Calculated properties

Q: What does LDA give for Zn3InGaO6 [R3m] (+1.2% biaxial strain in the (0001) plane)?
A: The calculated minimum direct band gap is 1.235 eV.

Q: What does PET-OMAD-S (machine-learned potential) give for Hf2Pb3C3Sn2 [R3m]?
A: The V/N is 20.8 Å3/atom.

Q: What does r2SCAN+SOC give for ThCoGa4 [Cmcm] (-4.5% strain along the [001] axis, no transverse cell relaxation)?
A: The density of states N(E) averaged over approximately E_F ± 0.4 eV is 0.373 states/eV per atom, the strain-induced change in total energy is 21.41 meV per atom and the uniaxial tensile stress (negative in compression) is -9.204 GPa.

Q: What does r2SCAN give for Ti3SiO8 [C2/m]?
A: The reciprocal of the direction-averaged inverse hole effective mass is 2.116 m_e.

Q: What does LDA+U give for magnesium hafnate [P4mm]?
A: The electron band mass is 0.40 m_e.

Task: estimate the PBEsol result for cubic perovskite CaHfO3 [Pm-3m] (at 3 GPa).
Answer: calculated E_g 3.65 eV

Q: What does GFN1-xTB (tight binding) give for GeSi3 [P3m1] (+3% biaxial strain parallel to (0001), zero out-of-plane strain)?
A: The electron band mass is 0.32 m_e.

Task: estimate the MACE-MPA-0 (machine-learned potential) result for FeNi7 [Fm-3m].
Answer: lowest ω_opt(Γ) (< 0 if imaginary) 133.8 cm^-1

Q: What does SevenNet-l3i5 (machine-learned potential) give for tetragonal lead titanate (remark: doubtful: it relaxed to a cell whose proportions differ from the given one's by over 8%)?
A: The V/N is 14.2 Å3/atom.
When PbTiO3 (P4mm) is measured, the volume is 12.66 Å³/atom (90 K, diffraction).

Q: What does PBE give for MnFe [P4/mmm] (remark: doubtful)?
A: The V/N is 10.6 Å3/atom.

Task: estimate the r2SCAN result for smithsonite (zinc carbonate) [R-3c] (-0.8% isotropic strain within the (0001) plane).
Answer: length of lattice vector a 4.613 Å, c-axis length 15.08 Å, volumetric mass density 4.494 g/cm³, mean nearest-neighbour distance 1.446 Å, shortest C–neighbor distance in the first coordination shell 1.284 Å and distance from C to its farthest first-shell neighbor 1.284 Å
Measurements on unstrained ZnCO3 (hexagonal, R-3c) find a density of 4.4 g/cm³ (293 K). Measurements on unstrained ZnCO3 (smithsonite, R-3c) find a = 4.653 Å.

Task: estimate the CHGNet 0.3.0 (machine-learned potential) result for antiferroelectric orthorhombic lead hafnate ([010] axis strained uniaxially by +0.5%).
Answer: V/N 14.3 Å3/atom
Measurements on unstrained PbHfO3 (Pbam) find a volume of 13.97 Å³/atom (diffraction).